{"compound": "ordered InSe0.5S0.5", "space_group": "#160", "method": "PET-OMat-S+D3(BJ) (machine-learned potential)", "elastic constant C44 [GPa]": 7.25, "Poisson's ratio (Hill average)": 0.289}
{"compound": "FeS", "space_group": "#129", "system": "free-standing 2D crystal, 2-layer stack", "method": "PBE+D3(BJ)", "remark": "doubtful", "mean distance to the nearest neighbour [Å]": 2.160, "height between the outermost atoms [Å]": 7.410, "mean spacing of the layers [Å]": 4.958}
{"compound": "CsGaS2-mC16", "system": "(100)-oriented surface, film thickness 10.7 Å", "method": "HSE06", "ionization potential [eV]": 5.71}
{"compound": "Fe", "space_group": "I4/mmm", "system": "Al substituting for Fe, 1 in 32", "method": "PBE", "remark": "doubtful: the average over energy may be far from the value at the Fermi level itself, and can even change the other way", "density of states within about 0.4 eV of the Fermi level [states/eV per atom]": 1.259}
{"compound": "VMnB", "space_group": "Fmmm", "method": "PBEsol", "density of states within about 0.4 eV of the Fermi level [states/eV per atom]": 0.894, "spin polarisation near the Fermi level [%]": 2.43, "largest spin moment on one atom [μB]": 0.379}
{"compound": "Cd8Se4Te3S", "space_group": "R3m", "method": "PBE", "energy of mixing from Cd2SeTe and Cd2SeS in the R3m structure [meV/atom]": 7.259}
{"compound": "AuCu3-type LaSn3", "method": "SevenNet-l3i5 (machine-learned potential)", "volume [Å³/atom]": 27.9, "expt.": "volume 27.17 Å³/atom (diffraction)"}
{"compound": "Y3Ag3PbSi2", "space_group": "#174", "method": "LDA", "remark": "doubtful: it includes the strain energy of another functional's geometry", "energy of mixing from YAgPb and YAgSi in the P-62m structure [meV/atom]": 24.56}
{"compound": "GaAs", "method": "rev-vdW-DF2", "remark": "doubtful", "longitudinal speed of sound in a polycrystal [km/s]": 4.606, "transverse speed of sound in a polycrystal [km/s]": 2.673, "elastic Debye temperature [K]": 307.0, "expt.": "longitudinal speed of sound 5.2 km/s (cubic), transverse speed of sound 3.35 km/s (single crystal, 300 K, piezoelectrically active shear mode), Debye temperature 360 K (300 K)"}
{"compound": "Ga2AlN3", "space_group": "#156", "system": "substitutional C on the N site (CN) (site 5 of 6), 16.7% C-doped", "method": "rSCAN", "remark": "doubtful", "calculated widest gap near the Fermi level [eV]": 1.016, "expt.": "Ga2AlN3 (alloy, P63mc): band gap 4.09 eV (film, photoluminescence peak)"}
{"compound": "InScO3", "space_group": "#12", "method": "LDA", "remark": "doubtful: it includes the strain energy of another functional's geometry", "formation energy [eV/atom]": -2.90}
{"compound": "Li4GeS3O", "space_group": "#36", "method": "PBE", "highest zone-centre vibration of the computed cell [cm⁻¹]": 599.9, "hole mass (harmonic mean over directions) [m_e]": 0.858}